First-principles data

[DFT-r2SCAN] TiWTaAl [F-43m, cubic]: E_form = -0.16 eV atom⁻¹
[PET-OMAD-S (machine-learned potential)] C15 NaPt2: G_Hill = 74.28 GPa, Young's modulus (Voigt–Reuss–Hill average) = 188.9 GPa, elastic constant C11 = 214.3 GPa, elastic constant C12 = 99.33 GPa, elastic constant C44 = 88.18 GPa, νH = 0.271
[DFT-PBE] B2NP [P3m1, trigonal], -1.5% equibiaxial strain in (0001): E_strain = 7.357 meV atom⁻¹, average of the two in-plane principal stresses (tension taken as positive) = -8.481 GPa
[DFT-PBEsol] NaInS2 [R-3m]: bulk modulus K = 51 GPa
[DFT-PBEsol] KTaO3 [Pm-3m]: volume = 12.7 Å³/atom; vs experiment: volume 12.69 Å³/atom (298 K, diffraction)
[DFT-PBEsol] tetragonal strontium molybdate(VI): electron effective mass m* = 2.34 m0
[DFT (LDA)] ordered Sc0.5Al0.5N [P3m1, trigonal], +2.4% equibiaxial strain in (0001): volume = 11.7 Å³/atom
[revPBE] Ba [Im-3m], at 1.5 GPa: mean density of states in a window of roughly ±0.2 eV centred on EF = 1.218 states/eV per atom, mean magnitude of the group velocity on the Fermi surface = 4.091 10⁵ m/s, polarization-averaged intraband plasma energy = 3.110 eV, direction-averaged ρλ = 22.08 10⁻¹⁶ Ω m²